Benchmark for C13H8I2O (Ccc2)

### Volume
| source | value | notes |
|---|---|---|
| r2SCAN+rVV10 | 12.36 Å³/atom | calculated |
| lab | 13.20 Å³/atom | 295 K, diffraction |